DFT results

NiAs-type PtSn in P63/mmc
functional: optB88-vdW
average volume per atom: 20.9 A^3/atom
lab value: volume = 19.78 Å³/atom (diffraction)